{"compound": "Sc6AlInN8", "space_group": "P2/m, monoclinic", "system": "-1% uniaxial strain along [010]", "method": "GGA-PBE", "total energy per atom referenced to zero strain [meV/atom]": 1.335, "axial stress under uniaxial loading (tensile positive) [GPa]": -3.613}
{"compound": "Sc2InAl2N5", "space_group": "R-3m", "system": "+3% biaxial strain in the (0001) plane", "method": "GGA-PBEsol", "relative change in the (0001) interplanar spacing [%]": -1.195}
{"compound": "Ga4N3Sb", "space_group": "P3m1, trigonal", "system": "at 2 GPa", "method": "r2SCAN+rVV10", "DOS near EF (about ±0.2 eV) [states/eV per atom]": 0.133}
{"compound": "nickel cobalt sulfide (NiCo2S4)", "space_group": "C2/m, monoclinic", "method": "PET-OMat-S (machine-learned potential)", "lowest optical-branch frequency at the BZ center (negative for an imaginary mode) [1/cm]": 123.4}
{"compound": "TaMoO4", "space_group": "P2_1/c, monoclinic", "system": "+2.25% shear strain between [001] and [010]", "method": "MACE-MPA-0 (machine-learned potential)", "total energy per atom referenced to zero strain [meV/atom]": 1.895, "shear stress σs [GPa]": 2.362}
{"compound": "WZ aluminum arsenide", "method": "GGA-PBE", "lowest optical-branch frequency at the BZ center (negative for an imaginary mode) [1/cm]": 70.56}
{"compound": "CdHgC2S6", "space_group": "R-3, rhombohedral", "method": "PET-OMat-S (machine-learned potential)", "single-crystal elastic constant C11 [GPa]": 62.31, "single-crystal elastic constant C12 [GPa]": 48.43, "single-crystal elastic constant C13 [GPa]": 30.01, "single-crystal elastic constant C33 [GPa]": 38.09, "single-crystal elastic constant C44 [GPa]": -10.94}
{"compound": "WMoS2Se2", "space_group": "Pm, monoclinic", "system": "-1% biaxial strain in the (001) plane", "method": "rev-vdW-DF2", "calculated bandgap energy [eV]": 0.7, "lab value": "WMoS2Se2 (alloy, P63/mmc): optical gap 1.74 eV (nanostructure, UV-Vis absorbance)"}
{"compound": "ZrMoCN", "space_group": "R3m, rhombohedral", "method": "GGA-PBE", "mean atomic volume [Å3/atom]": 11}
{"compound": "SnGeSi2O8", "space_group": "C2, monoclinic", "method": "r2SCAN+rVV10", "calculated lowest direct band-gap energy E_dir [eV]": 4.004}
{"compound": "orthorhombic BeSiN2", "space_group": "Pna21", "method": "r²SCAN", "calculated lowest direct band-gap energy E_dir [eV]": 5.977}
{"compound": "Ga2B2N3P", "space_group": "Cm", "method": "RPBE", "electron effective mass [m_e]": 0.33}
{"compound": "ScIn3O6", "space_group": "R3, rhombohedral", "method": "MACE-MPA-0 (machine-learned potential)", "lowest optical-branch frequency at the BZ center (negative for an imaginary mode) [1/cm]": 124.9}
{"compound": "Ba3ZnP2S", "space_group": "P4/mmm, tetragonal", "system": "at 1 GPa", "method": "PBE0", "calculated bandgap energy [eV]": 1.6}
{"compound": "ordered Hf0.25Zr0.75S2", "space_group": "I-42m, tetragonal", "method": "GGA-PBEsol", "enthalpy of formation [eV/atom]": -1.4}
{"compound": "BaSrTiPbO6", "space_group": "Pmm2, orthorhombic", "method": "r²SCAN", "lattice constant a [Å]": 5.739, "unit cell dimension b [Å]": 5.774, "unit cell dimension c [Å]": 4.253, "theoretical density [g/cc]": 6.786, "average distance from each atom to its closest neighbor [Å]": 2.112, "shortest Ba–neighbor distance in the first coordination shell [Å]": 2.848}
{"compound": "Ge2SbAsTe5", "space_group": "P3m1, trigonal", "system": "-0.75% biaxial strain in the (0001) plane", "method": "rev-vdW-DF2", "lattice constant a [Å]": 4.181, "unit cell dimension c [Å]": 17.03, "theoretical density [g/cc]": 6.314, "average distance from each atom to its closest neighbor [Å]": 2.949, "shortest As–neighbor distance in the first coordination shell [Å]": 2.860, "distance from arsenic to the furthest atom in its first coordination sphere [Å]": 3.039}
{"compound": "BaZrAl8", "space_group": "C2/m, monoclinic", "system": "+3.6% uniaxial strain along [010], other dimensions held", "method": "GGA-PBEsol", "remark": "doubtful", "total energy per atom referenced to zero strain [meV/atom]": 7.703}
{"compound": "PbHgSeTe", "space_group": "Pmm2, orthorhombic", "method": "PET-OMat-S (machine-learned potential)", "enthalpy of formation [eV/atom]": -0.2}
{"compound": "ordered In0.5Al0.5N", "space_group": "P3m1, trigonal", "system": "at 6 GPa", "method": "GGA-PBE", "volumetric strain [%]": -3.590}
{"compound": "h-magnesium oxide", "space_group": "P6_3/mmc, hexagonal", "method": "rigid-ion Morse (force field)", "remark": "without LO-TO splitting", "highest Γ-point phonon frequency [1/cm]": 616, "lab value": "MgO (rocksalt, Fm-3m): highest zone-centre phonon 401 cm⁻¹ (powder, IR absorption)"}
{"compound": "rock-salt indium nitride", "method": "GGA-PBEsol", "mean atomic volume [Å3/atom]": 13, "lab value": "InN (P63mc): volume 15.39 Å³/atom (diffraction)"}
{"compound": "tetragonal BaTiO3", "space_group": "P4mm", "system": "+1% uniaxial strain along [001]", "method": "GGA-PBEsol", "one-third of the trace of the high-frequency dielectric tensor": 5.837, "directionally averaged long-wavelength refractive index": 2.416, "extraordinary minus ordinary refractive index": -0.210, "lab value": "unstrained BaTiO3 (P4mm): electronic permittivity 5.4, refractive index 2.365 (at 546 nm), size of the birefringence 0.097 (single crystal, at 450 nm)"}
{"compound": "NaLiIn2Te2", "space_group": "P-3m1, trigonal", "system": "on the lattice of NaLiAu2Te2", "method": "GGA-PBE", "DOS near EF (about ±0.2 eV) [states/eV per atom]": 0.308}